Calculations on NaSi2N3 [Cmc21] with hybrid DFT (HSE06) yield a calculated Eg of 5.83 eV. With DFT (r2SCAN), we obtain for ordered ZnTe0.25Se0.5S0.25 [I-42m] a ΔHf of -0.79 eV atom⁻¹. Calculations on BaTe2 [I4/mcm] with r²SCAN+rVV10 yield a vertical energy gap from the conduction band edge to the next band up of 0.85 eV, a smallest energy separation to the next band among states near the valence band maximum of 1.07 eV, a smallest principal effective mass of holes of 0.31 m0, a hole effective mass in the heaviest direction of 1.86 m0, a depth of the highest opposite-spin valence state below the valence band maximum of 0.00 eV and an energy separation to the next band at the valence band maximum of 1.18 eV. Calculations on NbBi3La12O28 [C2/m] with r²SCANh yield a net spin moment of 0.00 μB/atom. With an estimate of Ce³⁺'s light (r²SCAN+U ΔSCF and a learned potential's force constants), we obtain for Ba2Nb2O7 [C2/m] an estimated Ce³⁺ Stokes shift of 0.58 eV and a predicted full width at half maximum of each of the two Ce³⁺ emission sub-bands at 300 K of 315 meV. Calculations on the (113) surface of Pd6Si [Cmcm] with DFT (r2SCAN) yield a work function Φ of 4.90 eV. With HSEsol, we obtain for Be8Si8Sb15Se [C2] a ΔHf of 0.03 eV atom⁻¹. With r²SCAN+rVV10, we obtain for PdSiS3 [C2/m] a ΔHf of -0.62 eV atom⁻¹. With DFT (r2SCAN), we obtain for CrSc6La17O36 [P1] (remark: the magnetic order is undecided) a max. atomic moment of 2.36 μ_B, a saturation magnetic polarisation Js of 0.04 T and a min(E_non-FM) − EFM of 0.0 meV per magnetic atom. Calculations on Ni5Ba2Ge4 [C2/m] with DFT (r2SCAN) yield an atomic volume of 19.1 A^3/atom. Calculations on RhMg16Sr7P16 [Cm] with DFT (PBEsol) yield a calculated density of 2.95 g/cm3, an energy relative to competing phases of 98 meV atom⁻¹ and a Fermi-level density of states of 0.21 per eV per atom. Calculations on W2Ni21B6 [Fm-3m] with DFT (r2SCAN) yield a bulk modulus B0 of 269 GPa.